With r2SCAN, we obtain for ordered CuInTe$_{1.5}$S$_{0.5}$ (C2) a mean electron mass of 0.06 electron masses.
Calculations on CClN (Pmmn) (at a pressure of 3 GPa) with HSE06+D3 yield a volume of 17.0 Å³ per atom. In experiments on CClN (Pmmn) at ambient pressure, the volume is 21.63 Å³/atom (diffraction).
Calculations on K$_2$PtSe$_2$ (Immm) with PBEsol yield a mean electronic relative permittivity of 6.255 and a long-wavelength refractive index (mean over directions) of 2.501.
Calculations on CdMg$_2$Se$_2$Te (Cmc2$_1$) with SOGGA11-X yield a computed band gap of 4.54 eV.
Calculations on HfSb2 (P4/nmm) (+4.5% shear strain between [110] and [001]) with PBEsol (remark: without LO-TO splitting) yield a top optical phonon of 207 cm⁻¹.
With r2SCAN+D3(BJ), we obtain for Rb2CdF2I2 (I4/mmm) a computed smallest direct gap of 3.087 eV.
With HSE06, we obtain for GeSi$_6$C (P3m1) (ε$_{biax}$ = +0.5% in the (0001) plane) a computed band gap of 0.00 eV.
With PET-MAD-S 1.6 (machine-learned potential), we obtain for SrCuIn$_3$ (I4mm) an elastic constant C44 of 32.70 GPa, a Poisson's ratio (Hill average) of 0.277, a longitudinal speed of sound in a polycrystal of 3.682 km/s, a transverse speed of sound in a polycrystal of 2.044 km/s and an elastic Debye temperature of 232.5 K.
With PBEsol, we obtain for perovskite potassium zinc trifluoride (at a pressure of 15 GPa) (remark: without LO-TO splitting) a top optical phonon of 569 cm⁻¹. Experiment gives KZnF3 (Pm-3m) at ambient pressure a highest zone-centre phonon of 408.1 cm⁻¹ (single crystal, infrared reflectivity at room temperature).
With MACE-MPA-0 (machine-learned potential), we obtain for CoAlSi (P2$_1$/m) a volume of 13.7 Å³ per atom.
Calculations on N (P63/mmc) (+1.5% uniaxial strain along [11-20]) with rev-vdW-DF2 yield a lowest optical phonon at the zone centre (negative if imaginary) of -49.73 cm⁻¹.
Calculations on AgNCO (P2$_1$/m) (-3% [100] uniaxial strain) with r2SCAN+D3(BJ)-ATM yield an energy relative to the unstrained cell of 1.128 meV/atom and a uniaxial stress, positive in tension of -0.887 GPa.
Calculations on YHfGe (P4/nmm) with HISS+SOC yield a computed band gap of 0.00 eV.
With r2SCAN, we obtain for NbV2 (Fd-3m) a volume of 15.1 Å³ per atom.
With r2SCAN+rVV10, we obtain for ordered Al$_{0.5}$Ga$_{0.5}$OCl (Pmm2) (in the unit cell of AlInO$_2$Cl$_2$) a computed band gap of 4.51 eV.
With MS-B86bl, we obtain for NbWRuC$_3$ (Amm2) an energy of formation of 0.05 eV per atom.